How well do first-principles methods describe NdOBr (P4/nmm)?

Lattice constant c. In the lab it is 7.6 Å (PbFCl type) and 7.579 Å (PbFCl type). Calculations give 7.443 Å with rev-vdW-DF2.

Lattice constant a. Measurements give 4.024 Å (PbFCl type), 4.01 Å (PbFCl type) and 4.017 Å (diffraction). Calculations give 4.017 Å with rev-vdW-DF2 and 3.967 Å with PBEsol.

Volume. Experiment gives 20.49 Å³/atom (diffraction). Calculations give 20.92 Å³/atom with r2SCAN+D4, 19.66 Å³/atom with PBEsol, 20.02 Å³/atom with rev-vdW-DF2, 20.4 Å³/atom with r2SCAN+rVV10 and 21.98 Å³/atom with r²SCAN.